Computed values

Q: What does PET-MAD-S 1.6 (machine-learned potential) give for BeZnSeTe (P3m1, #156)?
A: The c44 is 28.97 GPa, the ν_VRH is 0.250, the longitudinal sound velocity vl (polycrystalline) is 4.486 km s⁻¹, the speed of sound (shear waves, polycrystal) is 2.590 km s⁻¹ and the θD from elastic constants is 302.2 K.

Task: estimate the DFT-r2SCAN result for YAuGe (P6_3mc, #186).
Answer: mean atomic volume 21 Å^3/atom
As measured, it has a volume of 20.52 Å³/atom (diffraction).

Q: What does DFT-PBEsol give for KYS2 (R-3m, #166) ((0001)-plane biaxial strain: +1.5%, cell clamped out of plane)?
A: The mean in-plane stress (negative in compression) is 1.740 GPa.

Task: estimate the optB88-vdW result for Ba2N (dibarium nitride) (R-3m, #166) (+2% (0001) biaxial strain).
Answer: DOS within ~0.2 eV of EF 0.559 states/eV per atom, Fermi-surface average of vF 3.014 10⁵ m/s, E(ε) − E(0) 5.462 meV/atom and mean in-plane stress (negative in compression) 1.391 GPa

Q: What does DFT-PBEsol give for InGaN2 (P-4m2, #115) (uniaxially strained by -2.4% along [001])?
A: The θD from elastic constants is 463.9 K.

Q: What does DFT-PBE give for FeAg3 (Pm-3m, #221) (remark: not the ground state; doubtful: it includes the strain energy of another functional's geometry)?
A: The formation energy per atom is 0.4 eV atom⁻¹.

Q: What does DFT-r2SCAN give for HfNbC2 (P-3m1, #164) (remark: without LO-TO splitting)?
A: The highest phonon wavenumber at q = 0 (without LO–TO splitting) is 650 cm^-1.

Q: What does DFT-PBEsol give for B1 lead sulfide (+1.5% (111) biaxial strain)?
A: The mean atomic volume is 26 Å^3/atom.
When unstrained PbS (Fm-3m) is measured, the volume is 25.98 Å³/atom (200 K, diffraction).

Task: estimate the SCAN result for In3BSb4 (P-43m).
Answer: computed VBM–CBM gap 0.0 eV

Task: estimate the PW91 result for Al2Mo (P4/mmm, #123).
Answer: DOS within ~0.4 eV of EF 0.468 states/eV per atom

Task: estimate the DFT-PBE result for ScGaN2 (R-3m) (-1% biaxial strain in the (0001) plane).
Answer: E(ε) − E(0) 3.460 meV/atom and mean in-plane stress (negative in compression) -5.037 GPa

Task: estimate the DFT-PBEsol result for alpha-beryllium sulfate.
Answer: lattice constant a 4.528 Å, length of lattice vector c 6.931 Å, crystallographic density Dx 2.456 g/cc, average nearest-neighbor distance 1.505 Å, minimum first-shell coordination distance d_min of Be 1.623 Å and longest Be bond length in the first coordination shell 1.623 Å
When it is measured, a = 4.49, c = 6.9 Å (diffraction) and the density is 2.44 g/cm³ (298 K).